Calculated properties

Within HSE06 hybrid DFT, BaAg2S2 (space group I41/amd) is found to have a theoretical minimum vertical gap between the valence and conduction bands of 3.20 eV.
In<sub>2</sub>ZrS<sub>4</sub>Cl<sub>2</sub> (space group P-3m1, No. 164) was studied in HSE06+D3, where its theoretical minimum vertical gap between the valence and conduction bands equals 2.64 eV, its density equals 4.20 g/cm³ and its energy relative to competing phases equals 33 meV/atom.
Ba<sub>2</sub>Sn intermetallic (space group Pnma, No. 62) was studied in HSE06 hybrid DFT, where its theoretical minimum vertical gap between the valence and conduction bands equals 0.38 eV.
Within HSE06 hybrid DFT, BaMg2Se3 (space group Cmc21) is found to have a theoretical minimum vertical gap between the valence and conduction bands of 3.48 eV.
Within r2SCAN meta-GGA, NaBaI3 (space group Pnma) is found to have a theoretical minimum vertical gap between the valence and conduction bands of 4.58 eV.
Experiment gives Ta2O5 (Amm2) a band gap of 4.0 eV (powder, diffuse reflectance). λ-ditantalum pentoxide was studied in HSE06 hybrid DFT, where its theoretical minimum vertical gap between the valence and conduction bands equals 3.76 eV.
Within HSE06 hybrid DFT, SrS<sub>3</sub>O<sub>10</sub> (space group P1, No. 1) is found to have a theoretical minimum vertical gap between the valence and conduction bands of 7.55 eV.
Within HSE06 hybrid DFT, the barium bismuth vanadium oxide Ba<sub>2</sub>BiVO<sub>6</sub> (space group R-3, No. 148) is found to have a theoretical minimum vertical gap between the valence and conduction bands of 1.82 eV.
Within HSE06 hybrid DFT, the rubidium calcium rhodium hydride RbCaRhH<sub>6</sub> (space group F-43m, No. 216) is found to have a theoretical minimum vertical gap between the valence and conduction bands of 4.27 eV.
Within HSE06 hybrid DFT, rhombohedral MgO6Pb2U (space group R3) is found to have a theoretical minimum vertical gap between the valence and conduction bands of 2.80 eV.
Within r2SCAN+rVV10, KCaI<sub>3</sub> (potassium calcium triiodide) (space group Pnma, No. 62) is found to have a theoretical minimum vertical gap between the valence and conduction bands of 4.64 eV.
Within HSE06+D3, K2CaGe2Te2O12 (space group R-3) is found to have a theoretical minimum vertical gap between the valence and conduction bands of 5.44 eV, a density of 4.81 g/cm³ and an energy relative to competing phases of 3 meV/atom.